Compound & Symmetry & System & Theory & Remark & Result & expt. \\
\hline
B1 Ni2 Rh4 Ti2 & I4/mmm, tetragonal & uniaxial [110] strain of +2% & SCAN+rVV10 & - & calculated energy band gap 0.00 eV & - \\
Pd3Al & Pm-3m & - & PBEsol+DMFT & - & highest long-lived on-site d-electron moment in the paramagnetic (PM) phase 0.043 μB; instantaneous d-shell moment (maximum over sites) 0.697 μB; quasiparticle mass enhancement 1/Z 1.067 & - \\
Ba1 Cu1 Se1 Te2 Y1 & Cmc21, orthorhombic & - & DFT (PBEsol) & - & m_h* (harmonic average over directions) 0.331 m₀ & - \\
Bi1 Rb1 S2 & R-3m, rhombohedral & - & PET-OMat-S (machine-learned potential) & - & volume 29.4 Å³ per atom & - \\
Bi1 H2 I4 La1 & C2/m, monoclinic & - & PET-OMat-S+D3(BJ) (machine-learned potential) & without LO-TO splitting & highest Γ-point phonon frequency 911 cm⁻¹ & - \\
36H-silicon carbide & - & (0001) biaxial strain, ε = -2.25% & DFT (PBEsol) & - & elastic strain energy 20.47 meV per atom; direction-averaged in-plane stress σ_ip (positive for tension) -14.69 GPa & - \\
In2Ga2S5Se & C2 & - & HSE06 hybrid DFT & doubtful: the cell isn't fully relaxed & formation energy per atom -0.56 eV/atom & - \\
As1 La1 O3 & R3m, rhombohedral & - & DFT-LDA & doubtful: it relaxed to a cell whose proportions differ from the given one's by over 8% & total (electronic + ionic) dielectric constant 8.4 & - \\
As1 Be1 Rb1 & P63/mmc, hexagonal & - & PET-OMAD-S (machine-learned potential) & - & VRH shear modulus G 32.36 GPa; VRH Young's modulus 76.82 GPa; elastic stiffness c11 108.3 GPa; elastic stiffness c12 17.92 GPa; elastic stiffness c13 14.73 GPa; elastic stiffness c33 66.65 GPa & - \\
Zr3S2Se2Te2 & P-3m1 & +2% biaxial strain in the (0001) plane & r2SCAN+D3(BJ) & - & elastic strain energy 6.929 meV per atom; direction-averaged in-plane stress σ_ip (positive for tension) 2.235 GPa & - \\
A15 Cr3Pt & Pm-3n, cubic & - & r2SCAN meta-GGA & doubtful: a missing or small moment may come from starting with too little spin, or none & formation energy per atom 0.21 eV/atom & - \\
BiN2F5 & Immm & - & r2SCAN+D3(BJ) & - & volume 17.0 Å³ per atom & - \\
C17H15NO4 & P1, triclinic & at 1.5 GPa & BEEF-vdW & doubtful: the cell isn't fully relaxed & volume 9.3 Å³ per atom & C17H15NO4 (P1) at ambient pressure: volume 10.02 Å³/atom (293 K, diffraction) \\
Cu5 Si1 Sn1 & P4/mmm, tetragonal & - & PBEsol+D3 & doubtful: it includes the strain energy of another functional's geometry & formation energy per atom -0.01 eV/atom & - \\
Bi1 Br1 Cl1 O4 Sb1 Sr2 & Pm, monoclinic & at 4 GPa & PET-OMat-S+D3(BJ) (machine-learned potential) & - & volume 20.2 Å³ per atom & - \\
Au1 Bi1 In2 Sn1 & P3m1, trigonal & (0001) biaxial strain, ε = +3% & r2SCAN meta-GGA & - & N(E) within ~0.2 eV of E_F 0.431 states/eV per atom; direction-averaged in-plane stress σ_ip (positive for tension) 1.455 GPa & - \\
niobium disulfide (NbS2) & R-3m, rhombohedral & uniaxial [11-20] strain of -2% & HSE06+D3(BJ) & - & volume 18.1 Å³ per atom & - \\
V4 W1 & I4/m, tetragonal & (001) biaxial strain, ε = +2% & rev-vdW-DF2 & - & calculated energy band gap 0.00 eV & - \\
FeMnPtAu5 & Pmm2 & - & rev-vdW-DF2 & - & N(E) within ~0.2 eV of E_F 0.656 states/eV per atom; spin polarization near E_F -47.16 %; maximum site-projected spin moment 3.841 μB & - \\
NbRu2Fe & P4/mmm & - & WC & - & N(E) within ~0.2 eV of E_F 0.808 states/eV per atom; mean Fermi velocity ⟨v_F⟩ 3.046 10⁵ m/s; spin polarization near E_F -45.51 %; maximum site-projected spin moment 3.009 μB & - \\
yttrium tantalate (YTaO4) & Cmc21, orthorhombic & uniaxial [001] strain of +3% & LDA (VWN) & - & calculated E_g (direct) 3.706 eV & unstrained YTaO4 (C2/c): band gap 5.0 eV (transmittance) \\
Ge3 Sn4 & P-3m1, trigonal & - & DFT (PBEsol) & - & formation energy per atom 0.11 eV/atom & - \\
Au1 In1 Ti6 & Pm-3, cubic & at 1.5 GPa & HSE06 hybrid DFT & - & volume 16.9 Å³ per atom & - \\
titanium monosulfide (TiS) & P-6m2, hexagonal & at 16 GPa & vdW-DF3-opt2 & - & calculated energy band gap 0.00 eV & - \\
MgCd3SeTe3 & P3m1 & -3.6% biaxial strain in the (0001) plane, other dimensions held & HSEsol & - & E_onset (α = 10 μm⁻¹) 3.183 eV; reflectance at 589 nm 21.41 %; index of refraction n for 589 nm light 2.719; k at 589 nm 0.086; index of refraction n for 193 nm light 1.986; k at 193 nm 2.306 & - \\
Sc6AlN7 & I4/mmm & at 4.5 GPa & PET-OMat-S (machine-learned potential) & - & volume 10.9 Å³ per atom & - \\
Ba1 O4 Sr1 & C2/m, monoclinic & - & mBJ & - & effective mass of electrons 0.70 m₀ & - \\
Ni1 Si4 Zr4 & C2/m, monoclinic & - & PET-OMat-S (machine-learned potential) & - & lowest zone-center optical phonon frequency (negative if imaginary) 127.9 cm⁻¹ & - \\
Co5 Cu2 & C2/m, monoclinic & - & PBEsol+DMFT & - & highest long-lived on-site d-electron moment in the paramagnetic (PM) phase 1.020 μB; instantaneous d-shell moment (maximum over sites) 1.655 μB; quasiparticle mass enhancement 1/Z 2.612 & - \\
S5 Te1 V1 W2 & P3m1, trigonal & - & DFT-LDA & doubtful & formation energy per atom -0.85 eV/atom & - \\
Ge4 Ir5 Ru1 Ta2 & I4/mmm, tetragonal & in the Ta2Ir5RuSi4 lattice & HISS & doubtful & N(E) within ~0.4 eV of E_F 0.220 states/eV per atom & - \\
Co3 Cu3 Fe2 & P-4m2, tetragonal & uniaxial [110] strain of +2% & DFT (PBEsol) & - & volume 11.0 Å³ per atom & - \\